DFT results

Crystal, Space group, Case, Functional, Volume [Å³ per atom], observed
gamma-N4Si3, Fd-3m, "biaxial ε_∥ = +1.2%, (001) plane", GFN1-xTB (tight binding), 9.2, "unstrained N4Si3 (P63/m): volume 10.40 Å³/atom (295 K, diffraction)"